Computed values

| crystal | space group | system | theory | remark | result | expt. |
|---|---|---|---|---|---|---|
| BaSi2 | P4332 | -2% biaxial strain in the (111) plane | MACE-MPA-0 (machine-learned potential) | without LO-TO splitting | ω_max(Γ) 339 cm-1 | BaSi2 (orthorhombic, Pnma): highest zone-centre phonon 486 cm⁻¹ (film, Raman microscopy) |
| BiAgF4 | P4/mmm | - | PBEsol | - | C33 104.0 GPa; C44 15.28 GPa; polycrystalline Poisson's ratio ν (Hill average) 0.362; aggregate compressional wave velocity V_P 3.946 km/s; v_t (polycrystal) 1.834 km/s; Debye temperature Θ_D from the average sound velocity 249.3 K | - |
| AlCu2Ti | Fm-3m | - | PBEsol | - | intrinsic resistivity at 300 K 16 μΩ-cm | - |
| CuPd2Zn | Fm-3m | -0.8% biaxial strain parallel to (110) | r2SCAN | - | average DOS within approximately ±0.2 eV of the Fermi level 0.160 states/eV per atom; mean magnitude of the group velocity on the Fermi surface 10.21 10⁵ m/s; E_strained − E_unstrained 1.601 meV/atom; avg. in-plane stress (+ = tension) -2.446 GPa | - |
| PtPd2 | P-3m1 | - | r2SCAN | - | unit-cell edge length a 2.761 Å; c-axis length 6.816 Å; mass density 15.05 g/cm^3; mean NN distance 2.757 Å | - |
| NiNb2Si2 | P4/mbm | - | r2SCAN | - | V/N 14 Å³ per atom | - |
| SrTiCl6 | R-3m | - | r2SCAN | - | hole effective mass (harmonic mean over directions) 3.455 m_0 | - |
| AgGaTe2 | I-42d | +3% biaxial strain in the (110) plane | PBEsol | without LO-TO splitting | ω_max(Γ) 192 cm-1 | - |
| ScY2MgAs | P4/mmm | - | BLYP | - | V/N 31 Å³ per atom | - |
| CdSbP | P1 | - | PBEsol | doubtful: the gap is so narrow that the bands may be crossed or inverted | calculated electronic band gap 0.1 eV | - |
| Pd7Ti | Fm-3m | - | PET-OMat-S (machine-learned potential) | - | bulk elastic modulus 165 GPa | - |
| CaSrLi2Sb2 | P-3m1 | - | r2SCAN | - | E_f -1.1 eV atom⁻¹ | - |
| K2H2Se | C2/c | on the lattice of K2H2Te | HSE06 | - | mean NN distance 2.339 Å; mean distance between the selenium site and the 10 closest atoms 3.578 Å | - |
| Ag2TeI4 | I4/m | -0.8% biaxial strain parallel to (100) | r2SCAN | - | calculated smallest direct gap 1.756 eV | - |
| Ga3NP2 | I-4m2 | uniaxial [001] strain of -3%, laterally clamped | LDA | - | calculated smallest direct gap 0.393 eV | - |
| Be2Na2AsP | Imma | - | PBEsol | - | bulk elastic modulus 49 GPa | - |
| hexagonal VSi2 | - | - | HISS | without LO-TO splitting | ω_max(Γ) 471 cm-1 | - |
| InSiS3 | P-31m | -1% biaxial strain parallel to (0001) | r2SCAN+D3(BJ) | - | lowest optical phonon frequency at Γ (imaginary shown as negative) 59.84 cm-1 | - |
| Pt3Mo | P4/mmm | - | LDA (VWN)+SOC | - | average DOS within approximately ±0.2 eV of the Fermi level 0.763 states/eV per atom; mean magnitude of the group velocity on the Fermi surface 5.090 10⁵ m/s | - |
| YCaNO | P4/mmm | - | B1WC | - | V/N 14 Å³ per atom | - |
| Al6Cu2Ru3Fe | I4mm | - | r2SCAN | - | mass density 6.939 g/cm^3; mean NN distance 2.522 Å; unit-cell edge length a 4.257 Å; c-axis length 17.11 Å; average distance from Fe to its 14 nearest neighbors 2.715 Å; average distance from Ru to its 14 nearest neighbors 2.727 Å | - |
| CoPt3 | Pm-3m | - | TPSS | - | average DOS within approximately ±0.2 eV of the Fermi level 1.052 states/eV per atom; mean magnitude of the group velocity on the Fermi surface 3.518 10⁵ m/s; spin polarisation near the Fermi level -20.45 %; maximum site-projected spin moment 2.048 μB | ordered moment 1.64 μB (for Co, polarized neutron diffraction) |
| Hg2MgSSe2 | Immm | - | PBEsol | - | V/N 21 Å³ per atom | - |
| InSrRb2 | P4/mmm | cell parameters taken from Ba2SrIn | HISS+SOC | - | calculated electronic band gap 0.0 eV | - |